Computed values

In1 O4 Pa1 (#18)
functional: r2SCAN meta-GGA
D_calc: 8.15 g/cm³
ΔE vs. competing phases: 55 meV/atom
cohesive energy: 6.32 eV atom⁻¹

Ca4O3 (P-3m1)
functional: r2SCAN meta-GGA
maximum local magnetic moment: 0.05 Bohr magnetons
J_s: 0.00 T
absolute spin polarisation at the Fermi level: 4 %

Au3 P3 Ru1 (#6)
functional: r2SCAN+rVV10
remark: the magnetic order is undecided
magnetic moment: 0.00 μB/atom

Cr7 Ga4 Pd1 (#123)
functional: r2SCAN meta-GGA
D_calc: 7.61 g/cm³
cohesive energy: 3.45 eV atom⁻¹
density of states at the Fermi level: 0.335 per eV per atom

Ba2 F18 O3 P1 V3 (#155), start: r²SCAN
functional: G0W0@r2SCAN
smallest vertical quasi-particle gap at the G₀W₀ level with an r²SCAN reference: 8.78 eV
E_g,dir − E_g (G0W0 on r2SCAN): 0.00 eV

Al1 Ga1 Ni2 S5 (#160)
functional: r2SCAN+rVV10
formation energy from the elements: -0.75 eV atom⁻¹

TiNi2Si2Bi (Pmmm)
functional: r2SCAN meta-GGA
remark: the magnetic order is undecided
maximum local magnetic moment: 0.14 Bohr magnetons
J_s: 0.03 T
absolute spin polarisation at the Fermi level: 13 %
E(lowest non-FM order) − E(FM): 1 meV per magnetic atom

beta-mercuric sulfide
functional: r2SCAN+rVV10
average volume per atom: 25.6 Å³/atom
observed: volume 25.05 Å³/atom (diffraction)

In6B (Pm)
functional: r2SCAN meta-GGA
average volume per atom: 24.0 Å³/atom

AgAt (silver astatide) (#216)
functional: r2SCAN+rVV10
magnetic moment: 0.00 μB/atom

Al2 Cu1 O6 Sb1 (#2)
functional: r2SCAN+rVV10
formation energy from the elements: -2.30 eV atom⁻¹

As2 Be4 S1 (#137)
functional: r2SCAN+rVV10
magnetic moment: 0.00 μB/atom

CuSiO₃ (copper(II) metasilicate) (#51), double counting: following, bands: pbesol, kelvin: 600
functional: PBEsol+DMFT at 600 K, paramagnetic
maximum single-axis long-lived local moment of the paramagnetic phase from DMFT: 0.87 Bohr magnetons
maximum DMFT instantaneous local moment √⟨m_z²⟩: 0.94 Bohr magnetons

N5 Sc3 W1 (#12)
functional: r2SCAN meta-GGA
magnetic moment: 0.00 μB/atom

NbO₂ (niobium(IV) oxide) (#61)
functional: r2SCAN meta-GGA
average volume per atom: 10.9 Å³/atom
observed: NbO2 (I41/a): volume 11.72 Å³/atom (diffraction)

Mn1 Sb2 Se5 (#2)
functional: r2SCAN+rVV10
average volume per atom: 25.6 Å³/atom